ZrSi5N8 (Pm) by DFT (PBEsol) -> volume 11.5 Å³/atom
trigonal NiAl2 (P-3m1, trigonal), uniaxial strain ∥ [0001]: -2.4% by EAM (force field) (remark: without LO-TO splitting) -> top optical phonon 349 cm-1
W3MoO12 (Pmm2) by DFT (PBE) -> lattice constant a 5.348 Å, lattice constant b 10.70 Å, lattice constant c 4.020 Å, density 6.059 g/cm³, mean distance to the nearest neighbour 1.831 Å
orthorhombic Na2MgSe2 (Ibam, orthorhombic) by DFT (PBEsol) -> lowest optical phonon at the zone centre (negative if imaginary) 10.59 cm⁻¹, mean electronic relative permittivity 4.421, long-wavelength refractive index (mean over directions) 2.103
monoclinic Ta6Mo (C2/m, monoclinic) by DFT (PBEsol) -> volume 17.3 Å³/atom
trigonal ScAl4GaN6 (P3m1, trigonal) by PET-OMAD-S (machine-learned potential) -> bulk modulus 182 GPa
GeSSe, two-dimensional crystal by BLYP (remark: doubtful) -> ionization energy 5.28 eV
orthorhombic KBiHf2O6 (Amm2, orthorhombic) by HSE06 hybrid DFT -> computed smallest direct gap 5.292 eV
monoclinic Na3CrP2O8 (C2/c, monoclinic) by PBE+U -> net moment 0.21 μB/atom; vs experimental value: saturation moment per atom 0.2071 μB (powder, in a saturating field, 1.6 K, pulsed-field magnetisation scaled to SQUID data)
rhombohedral ScGa3O6 (R3, rhombohedral), uniaxial strain ∥ [11-20]: +2.25% by GFN1-xTB (tight binding) -> energy relative to the unstrained cell 2.061 meV/atom, uniaxial stress, positive in tension 2.894 GPa
hexagonal CoRhAs (P-62m, hexagonal) by r2SCAN meta-GGA -> net moment 0.48 μB/atom
monoclinic Ta2TiVC4 (C2/m, monoclinic), uniaxial strain ∥ [010]: +2% by SCAN -> density of states within about 0.2 eV of the Fermi level 0.400 states/eV per atom
MgPb2S2Se (Immm), -3.6% biaxial strain in the (001) plane by PET-MAD-S 1.6 (machine-learned potential) -> volume 23.4 Å³/atom
tetragonal Ru2Ge3, +1.5% (001) biaxial strain by HSE06@PBE -> computed band gap 0.68 eV; vs experimental value: unstrained Ru2Ge3 (tetragonal high-temperature phase, P-4c2): band gap 0.34 eV (high-temperature phase, gap derived from resistivity, resistivity vs temperature)
rhombohedral In2Ga2As3Sb (R3m, rhombohedral), uniaxial strain ∥ [0001]: +1.5% by r2SCAN meta-GGA -> energy relative to the unstrained cell 1.960 meV/atom, uniaxial stress, positive in tension 1.564 GPa
trigonal HfSnSe4 (P-3m1, trigonal), at 1.5 GPa by DFT-LDA -> volume 23.1 Å³/atom
IrPt2PdSi4 (Pm) by r2SCAN meta-GGA -> density of states within about 0.2 eV of the Fermi level 0.225 states/eV per atom
trigonal In6GaAlN8 (P3m1, trigonal) by GFN1-xTB (tight binding) -> elastic constant C44 26.69 GPa, Poisson's ratio (Hill average) 0.322, Vickers hardness (empirical estimate) 4.979 GPa, longitudinal speed of sound in a polycrystal 4.646 km/s, transverse speed of sound in a polycrystal 2.379 km/s, elastic Debye temperature 314.9 K
rhombohedral InGaAl2S6 (R3, rhombohedral) by SevenNet-l3i5 (machine-learned potential) -> volume 19.2 Å³/atom
orthorhombic MgScB4 (Pmmm, orthorhombic) by SCAN -> density of states within about 0.2 eV of the Fermi level 0.181 states/eV per atom
orthorhombic HfSnO4 (Pmn21, orthorhombic), at 20 GPa by DFT (PBE) -> mean electron mass 0.42 m_e
orthorhombic W4Mo3 (Fmm2, orthorhombic) by rSCAN -> volume 15.8 Å³/atom
In2Sn5 (C2/m), +1% uniaxial strain along [100] by DFT (PBE) -> volume 28.1 Å³/atom
trigonal PdNi2 (P-3m1, trigonal) by DFT (PBEsol) -> resistivity times mean free path, ρλ (mean over directions) 4.742 10⁻¹⁶ Ω m², resistivity times mean free path, ρλ (in the basal plane) 4.452 10⁻¹⁶ Ω m², resistivity times mean free path, ρλ (along c) 5.453 10⁻¹⁶ Ω m², Poisson's ratio (Hill average) 0.317, longitudinal speed of sound in a polycrystal 5.660 km/s, transverse speed of sound in a polycrystal 2.931 km/s
GaAlO3 (R-3), -0.8% biaxial strain in the (0001) plane by DFT (PBE) -> strain normal to the (0001) plane 0.471 %
hexagonal NbSbI (P-6m2, hexagonal) by rev-vdW-DF2 -> density 7.424 g/cm³, mean distance to the nearest neighbour 2.856 Å, lattice constant a 3.468 Å, lattice constant c 14.67 Å, mean distance from the Nb site to its 6 nearest neighbours 2.856 Å
orthorhombic VWO5 (Pnma, orthorhombic) by PBE+U -> lattice constant a 12.00 Å, lattice constant b 5.532 Å, lattice constant c 7.071 Å
In2GaAlO6 (Cm), +2.25% shear strain between [001] and [010] by DFT (PBEsol) -> energy relative to the unstrained cell 0.606 meV/atom, shear stress 0.753 GPa
AuCl, two-dimensional crystal, biaxial strain ε∥ = -1% by PBE+D3 -> hole mass (harmonic mean over directions) 0.365 m_e, energy relative to the unstrained cell 0.861 meV/atom, mean in-plane stress, positive in tension -0.199 N/m
tetragonal NbAs (I41md, tetragonal), +1.2% (001) biaxial strain by DFT (PBEsol) (remark: without LO-TO splitting) -> top optical phonon 264 cm-1; vs experimental value: NbAs (I41md): highest zone-centre phonon 268 cm⁻¹ (at room temperature, by Raman spectroscopy, on a single crystal)
orthorhombic Ba2SrTi3O9 (Cmmm, orthorhombic), at 20 GPa by DFT (PBEsol) (remark: doubtful) -> hole mass (harmonic mean over directions) 1.065 m_e
rhombohedral VWN2 (R-3m, rhombohedral), at 10 GPa by DFT (PBE) (remark: doubtful) -> volume 9.3 Å³/atom